compound  space group  experiment  theory  result
BaSnO3  Pnma, orthorhombic  BaSnO3 (cubic perovskite, Pm-3m): smallest direct gap 3.1 eV (single crystal, optical transmission); BaSnO3 (perovskite, Pm-3m): band gap 3.1 eV  DFT (r2SCAN)  theoretical smallest direct band-gap energy Eg,dir 3.04 eV; theoretical fundamental gap including spin–orbit effects 2.91 eV
CaY5In6  Immm, orthorhombic  -  DFT (r2SCAN)  mean atoms-in-molecules (AIM) charge on Ca 1.29 e; mean atoms-in-molecules (AIM) charge on Y 1.42 e; mean atoms-in-molecules (AIM) charge on In -1.40 e
CdCoPuO6  P-31c, trigonal  -  r2SCAN+U  magnetic moment per atom 0.00 μ_B/atom
C10H10Cl2N2OS  P-1, triclinic  -  r2SCAN+rVV10  atomic volume 10.8 Å^3/atom
C16H24Cl6N2Pt  P-1, triclinic  -  r2SCAN+rVV10  closest N–H contact distance 1.03 Å; closest H–C contact distance 1.08 Å; closest N–C contact distance 1.35 Å; C–C nearest-neighbor distance 1.38 Å; closest H–Cl contact distance 2.25 Å; closest Pt–Cl contact distance 2.33 Å
SrCa2Pt9  R-3m  -  DFT (r2SCAN)  elastic constant C11 254 GPa; elastic constant C12 114 GPa; elastic constant C13 107 GPa; elastic constant C33 289 GPa; elastic constant C44 59.1 GPa; elastic constant C14 16.2 GPa
LiIn2GaI4  P2/m, monoclinic  -  r2SCAN with spin–orbit coupling  valence-band spin-splitting energy 0.00 meV; linear spin-splitting coefficient for holes 0.00 eV Å; conduction-band spin splitting 0.00 meV; conduction band spin splitting parameter αc 0.00 eV Å
VO(S2O7)(SO4)  P-1, triclinic  -  hybrid DFT (HSE06)  max abs(m) in O atomic spheres 0.33 μ_B